Computed values

r2SCAN predicts that Ta3B8 in P6/mmm has an enthalpy of formation of -0.58 eV atom⁻¹. HSE06 gives CaO in P63/mmc a volume per atom of 16.4 A^3/atom. As measured, CaO (Fm-3m) has a volume of 13.92 Å³/atom (298 K, diffraction). r2SCAN gives SrZn2P2 in P-3m1 a total magnetic moment per atom of 0.00 μ_B/atom. r2SCAN gives In16O17 in Cm (temperature: 300) a four-phonon scattering rate of heat-carrying phonons normalized to their total rate at 300 K (Boltzmann equation, r2SCAN functional) of 35.0 % and a cutoff MFP giving half of the total lattice thermal conductivity at 300 K by the BTE with the r2SCAN meta-GGA of 14.4 nm. GW (G0W0@r2SCAN) predicts that AlP in P63mc has a calculated Eg of 2.99 eV. Experimentally, AlP (F-43m) has a band gap of 2.45 eV (300 K, indirect). r2SCAN gives Be2Hf2C3 in R-3m a logarithmic average phonon frequency ω_log of 43.4 meV and a λ⟨ω²⟩ (r2SCAN) of 650 meV². r2SCAN predicts that Nb3RbSe3 in P2_1/m (species: Se) has a reaction energy for release of solid selenium of 1.91 eV per Se atom and a first-step mass loss due to Se release of 21.9 %. r2SCAN predicts that ReAlO4 in Cmmm has a bandwidth of hyperbolic dispersion of 0.51 eV, a chroma C* of 14, a L* colour parameter of 48, an a* of 6, a yellowness (b*) of -13 and a smallest eigenvalue of the plasma frequency tensor of 0.92 eV. full matrix elements in PBEsol, on HSE06's bands predicts that Al2InSb3 in P3m1 (carriers: holes) has a full-matrix-element hole mobility of 850 cm²/Vs. r2SCAN+DMFT at 600 K with no U on the anions predicts that TiSmN2 in Pmmn (double counting: following, bands: r2scan, kelvin: 600, wavelength: 5000) (remark: 4f levels left out) has a paramagnetic gap from the DMFT optics calculation of 0.0 eV, a reflectance at a wavelength of 5000 nm from dynamical mean-field theory of 92 %, an optical absorption coefficient α at λ = 5000 nm (DMFT) of 34.7 per μm, a conductivity spectral weight from 0 to 0.5 eV in DMFT, normalised to its band-theory value of 99 %, a flat-surface solar absorptivity calculated by DMFT of 58 % and a visible light transmittance of a 10 nm metal film (DMFT) of 52 %. r2SCAN gives the (001) face of YTlTe4 in I4/mcm a surface energy σ of 0.15 J/m2. rev-vdW-DF2 gives Zr3As2Se2 in R-3m a crystal density of 6.18 g cm⁻³, a signed distance to the hull of all other phases (positive above) of 30 meV per atom and a density of states at the Fermi energy of 0.38 per eV per atom. HSE06 gives VSiO3 in R-3 (temperature: 300) a four-phonon scattering rate normalized to the total rate for heat-carrying phonons at 300 K (BTE at the HSE06 level) of 2.0 % and a phonon mean free path at which the normalized cumulative κL reaches 0.5 (BTE with HSE06, T = 300 K) of 77.1 nm. HSE06 gives Hf4Ca2Sr3O13 in Cmc2_1 a total magnetic moment per atom of 0.00 μ_B/atom. r2SCAN+rVV10 predicts that HfMg2N2 in P6_3mc has a B0 of 127 GPa. r2SCAN predicts that ScOF in R-3m has a volume per atom of 10.8 A^3/atom. When ScOF (P21/c) is measured, the volume is 11.46 Å³/atom (diffraction).